Simulation summary

When Ta9IrSb2 in P-3 is calculated with r²SCAN+rVV10, the magnetic moment is 0.00 μB per atom.
When tusionite (MnSn(BO₃)₂) is calculated with r²SCAN+U, the magnetic moment is 0.00 μB per atom. In experiments on it, the saturation moment per atom is 0.502 μB (powder, in a saturating field, 1.8 K, saturation magnetization in fields up to 14 T).